First-principles data

HSE06 run on Ni3Si (Pm-3m) finished: length of lattice vector a = 3.462 Å; vs lab value: a = 3.507 Å (Cu3Au type)
vdW-DF3-opt2 run on scheelite-type calcium tungstate finished: length of lattice vector a = 5.237 Å, cell length c = 11.314 Å; vs lab value: a = 5.242, c = 11.372 Å (scheelite, 298 K, X-ray diffraction)
PBEsol run on PbCl2-type thorium disulfide (Pnma) finished: length of lattice vector a = 7.197 Å, unit cell dimension b = 4.224 Å, cell length c = 8.564 Å; vs lab value: a = 7.267, b = 4.273, c = 8.615 Å (diffraction, on the paper's own axes)
BLYP run on LiCu3TiS4 (P-43m) finished: length of lattice vector a = 5.631 Å; vs lab value: a = 5.506 Å (single crystal, 293 K, single-crystal X-ray diffraction)
MS2 run on KY(TeO3)2 (Pnma) finished: length of lattice vector a = 13.563 Å, unit cell dimension b = 6.006 Å, cell length c = 8.610 Å; vs lab value: a = 13.563, b = 5.991, c = 8.56 Å (298 K, diffraction, on the paper's own axes)
r2SCAN+D4 run on niobium pentafluoride (C2/m) finished: length of lattice vector a = 9.482 Å, unit cell dimension b = 14.311 Å, cell length c = 4.955 Å, angle between the a and c axes = 98.10 degrees; vs lab value: a = 9.486, b = 14.297, c = 4.989 Å (single crystal, 100 K, single-crystal XRD, on the paper's own axes)
PBE+D3 run on ZrPd (Cmcm) finished: length of lattice vector a = 3.209 Å, unit cell dimension b = 10.330 Å, cell length c = 4.446 Å
r2SCAN+rVV10 run on cobalt orthosilicate (Pnma) finished: length of lattice vector a = 10.184 Å, unit cell dimension b = 5.952 Å, cell length c = 4.776 Å; vs lab value: a = 10.284 Å (powder XRD with Si standard, on the paper's own axes)
PBE+U run on rutile cobalt(II) fluoride finished: length of lattice vector a = 4.779 Å, cell length c = 3.223 Å; vs lab value: a = 4.69, c = 3.19 Å (rutile)
HSE06 run on RbSn2Br5 (I4/mcm) finished: length of lattice vector a = 8.542 Å, cell length c = 15.319 Å; vs lab value: a = 8.433, c = 14.735 Å (tetragonal, (NH4)Pb2Br5 type, 295 K, neutron powder diffraction)
r2SCAN0 run on C14 TaFe2 finished: length of lattice vector a = 4.950 Å, cell length c = 8.070 Å; vs lab value: a = 4.827, c = 7.838 Å (C14, 298 K)
B3LYP run on C40 tantalum disilicide (P6422) finished: length of lattice vector a = 4.845 Å, cell length c = 6.596 Å; vs lab value: a = 4.784 Å (hexagonal)
SCAN run on rock-salt LaS (Fm-3m) finished: length of lattice vector a = 5.879 Å; vs lab value: a = 5.84 Å (rock-salt)
r2SCAN+D3 run on pyrite-type SiP2 (Pa-3) finished: length of lattice vector a = 5.692 Å; vs lab value: a = 5.705 Å (pyrite)
HSEsol run on U3Si (I4/mcm) finished: length of lattice vector a = 5.983 Å, cell length c = 8.413 Å; vs lab value: a = 6.02, c = 8.68 Å (tetragonal face-centered)
HSEsol run on beta-gallium oxide finished: length of lattice vector a = 12.163 Å, unit cell dimension b = 3.018 Å, cell length c = 5.762 Å, angle between the a and c axes = 103.82 degrees; vs lab value: a = 12.214, b = 3.037, c = 5.798 Å (beta (monoclinic), on the paper's own axes)
SCAN run on InAlP2 (I-42d) finished: length of lattice vector a = 5.675 Å, cell length c = 11.302 Å
PBEsol run on antiperovskite MgNi3C finished: length of lattice vector a = 3.772 Å; vs lab value: a = 3.812 Å (cubic anti-perovskite)
LDA run on bismuth selenoiodide (Pnma) finished: length of lattice vector a = 8.508 Å, unit cell dimension b = 4.154 Å, cell length c = 10.358 Å; vs lab value: a = 8.697, b = 4.221, c = 10.574 Å (293 K, diffraction, on the paper's own axes)
revPBE run on aluminum (Fm-3m) finished: length of lattice vector a = 4.060 Å; vs lab value: a = 4.04 Å
optB88-vdW run on LaSbS2Br2 (P21/c) finished: length of lattice vector a = 8.813 Å, unit cell dimension b = 9.269 Å, cell length c = 17.256 Å, angle between the a and c axes = 104.48 degrees
BEEF-vdW run on wurtz-stannite AgCd2GaS4 finished: length of lattice vector a = 8.319 Å, unit cell dimension b = 7.036 Å, cell length c = 6.744 Å; vs lab value: a = 8.139, b = 6.939, c = 6.601 Å (on the paper's own axes)
RPBE run on cerium vanadate (I41/amd) finished: length of lattice vector a = 7.503 Å, cell length c = 6.514 Å; vs lab value: a = 7.4, c = 6.497 Å (diffraction)
revPBE run on PrLuSe3 (Cmcm) finished: length of lattice vector a = 4.077 Å, unit cell dimension b = 13.284 Å, cell length c = 10.071 Å; vs lab value: a = 4.005, b = 12.996, c = 9.865 Å (193 K, diffraction, on the paper's own axes)
RPBE run on thallium vanadium sulfide (I-43m) finished: length of lattice vector a = 7.909 Å; vs lab value: a = 7.51 Å
r2SCAN+D3 run on Gd(NO3)(OH)2 (P21) finished: length of lattice vector a = 6.268 Å, unit cell dimension b = 3.715 Å, cell length c = 7.677 Å, angle between the a and c axes = 96.87 degrees
revPBE run on RbBi2 (Fd-3m) finished: length of lattice vector a = 9.831 Å; vs lab value: a = 9.609 Å (C15)
PBE run on Ba3Ta2Se9 (P21/c) finished: length of lattice vector a = 7.431 Å, unit cell dimension b = 12.673 Å, cell length c = 17.845 Å, angle between the a and c axes = 96.94 degrees; vs lab value: a = 7.358, b = 12.374, c = 17.593 Å (monoclinic Ba3TM2Se9 type, 273 K, single-crystal XRD, on the paper's own axes)
vdW-DF2 run on Zr2SnC MAX phase (P63/mmc) finished: length of lattice vector a = 3.465 Å, cell length c = 14.874 Å; vs lab value: a = 3.358, c = 14.57 Å (211 MAX phase)
vdW-DF-cx run on potassium peroxide (Cmce) finished: length of lattice vector a = 6.742 Å, unit cell dimension b = 6.956 Å, cell length c = 6.406 Å; vs lab value: a = 6.736, b = 7.001, c = 6.479 Å (diffraction, on the paper's own axes)
HSE06 run on MnPS3 (C2/m) finished: length of lattice vector a = 6.086 Å, unit cell dimension b = 10.542 Å, cell length c = 7.594 Å, angle between the a and c axes = 105.36 degrees; vs lab value: a = 6.08 Å (on the paper's own axes)
AM05 run on rhombohedral bismuth (R-3m) finished: length of lattice vector a = 4.538 Å, cell length c = 11.681 Å; vs lab value: a = 4.546, c = 11.86 Å (hex)